Calculated properties

14H-silicon carbide, under 7.5 GPa pressure | PBEsol (remark: doubtful: the differences between the cells may be largely numerical noise or rounding) | theoretical band gap E$_{g}$ 1.68 eV; vs expt.: SiC (4H, P63mc) at ambient pressure: band gap = 3.27 eV
Cs1 Ni2 Se2 (space group No. 139) | PBE | E$_{form}$ -0.52 eV per atom
C1 Si5 Sn2 (space group No. 35), -1% [100] uniaxial strain | WC | V/N 20.4 Å³/atom
SiNb2N3 (space group P-3m1) | PBE+D2 (remark: doubtful: it includes the strain energy of another functional's geometry) | E$_{form}$ -0.81 eV per atom
Al1 Ga1 N2 (space group No. 156), 17% unlike-species pairs, P3m1 ordering | PBEsol | E$_{form}$ -1.07 eV per atom
WMoO6, sheet, +1% biaxial strain in its plane | HSE06 | theoretical direct gap E$_{g}$,dir 3.709 eV
3R-copper indium oxide | PBEsol (remark: without LO-TO splitting) | highest Γ-point phonon frequency 656 1/cm; vs expt.: highest zone-centre phonon = 678 cm⁻¹ (3-layer polytype, powder, Raman)
AlBSb2, sheet | HSE06 | theoretical direct gap E$_{g}$,dir 1.540 eV
Cl1 N1 Pt2 (space group No. 77), ε$_{biax}$ = +1% in the (001) plane | PBE | length of lattice vector a 7.586 Å | lattice constant c 5.918 Å | mass density 8.574 g/cc | avg. NN distance r$_{NN}$ 2.015 Å | shortest bond length from Cl to its first coordination sphere 2.329 Å | longest center-to-vertex distance in the Cl coordination polyhedron 2.486 Å
CaCu5-type LaCo$_{5}$, -0.5% [1-100] uniaxial strain | PBEsol | average transverse strain 0.196 %
Ba2 O7 Ta2 (space group No. 74), under biaxial strain of +2.25% in the (010) plane, other dimensions fixed | r2SCAN | theoretical direct gap E$_{g}$,dir 3.608 eV
Ag1 Cu1 Ni1 Sn1 (space group No. 216) | PBEsol | DOS within ~0.2 eV of E$_{F}$ 0.391 states/eV per atom | Fermi-surface average of v$_{F}$ 8.452 10⁵ m/s
Sc2InGaAl2N6 (space group C2), C2 order with 57% unlike pairs | PBEsol | V/N 10.2 Å³/atom
hexagonal diamond silicon | GW (G0W0@PBE) | theoretical band gap E$_{g}$ 1.00 eV; vs expt.: band gap = 1.2 eV (4-layer polytype, optical transmission)
Sb4 Sc1 Y1 (space group No. 38), under biaxial strain of -3.6% in the (100) plane, other dimensions fixed | PBE | theoretical band gap E$_{g}$ 0.00 eV
germanium monosulfide (space group No. 160) | GW (G0W0@PBE) (remark: doubtful: the gap is so narrow that the bands may be crossed or inverted) | theoretical band gap E$_{g}$ 0.11 eV; vs expt.: GeS (orthorhombic, Pnma): band gap = 1.8 eV
TaMoW2 (space group P2/m) | SevenNet-0 (machine-learned potential) | V/N 16.6 Å³/atom
Mo7 Nb1 (space group No. 12) | RPBE (remark: without LO-TO splitting) | highest Γ-point phonon frequency 264 1/cm
Ge2 Si2 Ti1 V1 (space group No. 5) | r2SCAN | DOS within ~0.2 eV of E$_{F}$ 0.341 states/eV per atom
wurtzite GaP (space group P63mc), -0.5% uniaxial strain along [11-20] | PBE | strain energy 0.210 meV per atom | uniaxial normal stress (compression negative) -0.658 GPa
Ag1 Cl6 Cs1 K1 Sc1 (space group No. 216) | r2SCAN (remark: doubtful) | average electron effective mass 3.17 mₑ
Mo1 Re1 Se4 (space group No. 187), under 1.5 GPa pressure | PBE+D3(BJ) | DOS within ~0.2 eV of E$_{F}$ 0.508 states/eV per atom
Mo2 Se3 Te1 (space group No. 156) | rSCAN (remark: doubtful: it includes the strain energy of another functional's geometry) | E$_{form}$ -0.60 eV per atom
Sb1 W1 (space group No. 194) | RPBE (remark: doubtful) | DOS within ~0.2 eV of E$_{F}$ 0.507 states/eV per atom | Fermi-surface average of v$_{F}$ 3.580 10⁵ m/s
A-type lanthanum oxide, +2% [1-100] uniaxial strain | PBE | average electron effective mass 1.48 mₑ
O3 Pb1 Zr2 (space group No. 187) | PBE | DOS within ~0.2 eV of E$_{F}$ 0.553 states/eV per atom
rhombohedral antimony, ε$_{biax}$ = +1% in the (0001) plane | MACE-MPA-0 (machine-learned potential) (remark: without LO-TO splitting) | highest Γ-point phonon frequency 161 1/cm; vs expt.: unstrained Sb (A7 (Sb-I), R-3m): highest zone-centre phonon = 149.8 cm⁻¹ (300 K, Raman spectroscopy)
NbSeTe (space group P3m1) | PBE+D3(BJ) | length of lattice vector a 3.522 Å | lattice constant c 25.64 Å | mass density 7.222 g/cc | avg. NN distance r$_{NN}$ 2.675 Å | shortest bond length from Se to its first coordination sphere 2.597 Å | longest center-to-vertex distance in the Se coordination polyhedron 2.624 Å
CdZn3S4 (space group Pm) | PBEsol | V/N 20.6 Å³/atom
Al1 H1 Pb1 Si1 (space group No. 156), in the unit cell of BaAlSiH | rVV10 | avg. NN distance r$_{NN}$ 2.169 Å | mean Pb-site bond distance (CN = 3) 2.690 Å
Cu4 Ni1 (space group No. 12), ε$_{biax}$ = -1.5% in the (001) plane | PBE | length of lattice vector a 8.322 Å | lattice parameter b 2.512 Å | lattice constant c 6.267 Å | mass density 8.991 g/cc | avg. NN distance r$_{NN}$ 2.498 Å | shortest bond length from Ni to its first coordination sphere 2.512 Å
NbSi3C2Ge2 (space group Cm) | GFN1-xTB (tight binding) (remark: without LO-TO splitting) | highest Γ-point phonon frequency 820 1/cm